Computed values

[r²SCAN] HfTiZnIn (No. 99), (001) in-plane biaxial strain of +1.2%: cell volume per atom = 18 A^3/atom
[BEEF-vdW] FeB2 (No. 166): cell volume per atom = 8 A^3/atom; vs expt.: FeB2 (P6/mmm): volume = 8.12 Å³/atom (diffraction)
[GGA-PBEsol] CaReF6 (No. 148), (11-20) in-plane biaxial strain of -1%: cell volume per atom = 18 A^3/atom
[r2SCAN+D3(BJ)] tetragonal KN3 (No. 140), uniaxial strain ε = -1% along [100]: cell volume per atom = 16 A^3/atom; vs expt.: unstrained KN3 (I4/mcm): volume = 16.62 Å³/atom (diffraction)
[r2SCAN+SOC] Co4ZrTaSi4 (No. 65): cell volume per atom = 13 A^3/atom
[r²SCAN] Ag2In2TeSe3 (No. 5): cell volume per atom = 29 A^3/atom
[r2SCAN+rVV10] GeSe (No. 156): cell volume per atom = 26 A^3/atom; vs expt.: GeSe (Pnma): volume = 22.57 Å³/atom (diffraction)
[SOGGA] CdPb3Sn2S6 (No. 6): cell volume per atom = 24 A^3/atom
[GGA-PBEsol] GeSn3 (No. 122): cell volume per atom = 32 A^3/atom
[GGA-PBEsol] SrCaYAgSe4 (P2/m): cell volume per atom = 25 A^3/atom
[HSE12+SOC] Zr4Ta4Al3Ga (No. 38): cell volume per atom = 19 A^3/atom
[PET-MAD-S 1.6 (machine-learned potential)] CaO2 (No. 15), uniaxial strain ε = +1% along [010]: cell volume per atom = 12 A^3/atom
[HSE] Sr2BaAl (No. 99): cell volume per atom = 46 A^3/atom
[HSE06+D3(BJ)] ZrTiSe2Te2 (No. 156): cell volume per atom = 24 A^3/atom
[optB86b-vdW] CuSn (No. 191): cell volume per atom = 19 A^3/atom; vs expt.: CuSn (P63/mmc): volume = 19.33 Å³/atom (diffraction)
[r2SCAN+D3(BJ)] LaLiZn2Al (No. 44): cell volume per atom = 20 A^3/atom